{"compound": "B2 PdMn", "space_group": "#221", "system": "+3% biaxial strain in the (110) plane", "measured": "unstrained PdMn (Pm-3m): volume = 15.63 Å³/atom (diffraction)", "method": "DFT-PBE", "V/N [Å^3/atom]": 15}
{"compound": "Rb3VSi2O7", "space_group": "Cmcm", "method": "PBE+U", "V/N [Å^3/atom]": 15}
{"compound": "PbHfO2S", "space_group": "P4/mmm", "system": "at 3 GPa", "method": "PET-OMat-S (machine-learned potential)", "V/N [Å^3/atom]": 17}
{"compound": "Ta4VC5", "space_group": "#139", "system": "+1% uniaxial strain along [100]", "method": "DFT-PBE", "V/N [Å^3/atom]": 11}
{"compound": "RbNb2O5", "space_group": "#65", "system": "-2.25% biaxial strain in the (001) plane", "method": "DFT-PBEsol", "V/N [Å^3/atom]": 12}
{"compound": "CuMnSb", "space_group": "I-4m2", "method": "DFT-PBE", "V/N [Å^3/atom]": 19}
{"compound": "alpha-cristobalite SiO2", "system": "+1% biaxial strain in the (100) plane", "measured": "unstrained SiO2 (P41212): volume = 14.35 Å³/atom (diffraction)", "method": "Tersoff (force field)", "V/N [Å^3/atom]": 16}
{"compound": "CsCl-type LiAu", "method": "DFT-PBEsol", "remark": "doubtful", "V/N [Å^3/atom]": 15}
{"compound": "Y6PtNi12Al4", "space_group": "#229", "method": "DFT-PBE", "V/N [Å^3/atom]": 16}
{"compound": "AlB3N3P", "space_group": "Pmm2", "method": "DFT (LDA)", "V/N [Å^3/atom]": 11}
{"compound": "Ta2PbSiGe4", "space_group": "#111", "system": "+1% biaxial strain in the (001) plane", "method": "PET-MAD-S 1.6 (machine-learned potential)", "V/N [Å^3/atom]": 26}
{"compound": "Y2In3BAs6", "space_group": "#8", "method": "PET-OMat-S (machine-learned potential)", "V/N [Å^3/atom]": 27}
{"compound": "Mg2PtPd", "space_group": "#225", "system": "+0.5% uniaxial strain along [111]", "method": "EAM (force field)", "V/N [Å^3/atom]": 18}
{"compound": "MgCdZnSe3", "space_group": "#156", "method": "MACE-MPA-0 (machine-learned potential)", "V/N [Å^3/atom]": 21}
{"compound": "FeB", "space_group": "#62", "measured": "volume = 8.23 Å³/atom (300 K, diffraction)", "method": "CHGNet 0.3.0 (machine-learned potential)", "V/N [Å^3/atom]": 8}
{"compound": "In4Te2SeS", "space_group": "#42", "system": "-1% biaxial strain in the (010) plane", "method": "DFT (LDA)", "V/N [Å^3/atom]": 27}
{"compound": "C14 ScFe2", "measured": "ScFe2 (Fd-3m): volume = 14.53 Å³/atom (diffraction)", "method": "DFT-PBEsol", "V/N [Å^3/atom]": 13}
{"compound": "PbSnAs2", "space_group": "#160", "system": "-0.8% biaxial strain in the (0001) plane", "method": "PBE+D3(BJ)", "V/N [Å^3/atom]": 33}
{"compound": "SnSi3C2Ge2", "space_group": "#6", "method": "DFT-r2SCAN", "V/N [Å^3/atom]": 16}
{"compound": "Hf2Ti7", "space_group": "#38", "system": "+2% uniaxial strain along [100]", "method": "AM05", "V/N [Å^3/atom]": 18}
{"compound": "SnO2", "space_group": "#227", "measured": "SnO2 (P42/mnm): volume = 11.91 Å³/atom (diffraction)", "method": "PBEsol+U", "V/N [Å^3/atom]": 29}
{"compound": "PbGeCO", "space_group": "#156", "method": "SevenNet-0 (machine-learned potential)", "V/N [Å^3/atom]": 19}
{"compound": "Ca3Pb", "space_group": "#221", "system": "-0.8% uniaxial strain along [001]", "method": "DFT-PBEsol", "V/N [Å^3/atom]": 31}
{"compound": "HfAgGe", "space_group": "#139", "method": "PET-MAD-S 1.6 (machine-learned potential)", "V/N [Å^3/atom]": 18}
{"compound": "CoCu5Sn6", "space_group": "#164", "system": "+2% uniaxial strain along [1-100]", "method": "DFT-PBE", "V/N [Å^3/atom]": 19}
{"compound": "LiMgAuSn", "space_group": "F-43m", "measured": "volume = 16.89 Å³/atom (diffraction)", "method": "DFT-r2SCAN", "V/N [Å^3/atom]": 18}
{"compound": "wurtzite ZnS", "measured": "volume = 19.81 Å³/atom (diffraction)", "method": "PBE+D3", "V/N [Å^3/atom]": 19}
{"compound": "TiCo2Al2", "space_group": "#139", "method": "EAM (force field)", "V/N [Å^3/atom]": 14}
{"compound": "c-BAs", "measured": "volume = 13.63 Å³/atom (diffraction)", "method": "LAK", "V/N [Å^3/atom]": 14}
{"compound": "CsLiPb2Br6", "space_group": "#123", "method": "PET-OMAD-S (machine-learned potential)", "V/N [Å^3/atom]": 40}
{"compound": "3C-SiC", "system": "+1% biaxial strain in the (111) plane", "measured": "unstrained SiC (F-43m): volume = 10.35 Å³/atom (diffraction)", "method": "DFT-PBE", "V/N [Å^3/atom]": 11}
{"compound": "ordered AlAs0.75P0.25", "space_group": "#156", "method": "DFT-PBEsol", "V/N [Å^3/atom]": 22}